How well do first-principles methods describe RbH2PO4 (P21/m)?

Volume. Calculations give 14.13 Å³/atom with DFT-PBE, 12.81 Å³/atom with r2SCAN+D4, 14.21 Å³/atom with MACE-MPA-0 (machine-learned potential), 13.34 Å³/atom with AM05 and 13.08 Å³/atom with DFT (r2SCAN). Measurements give 13.58 Å³/atom (diffraction).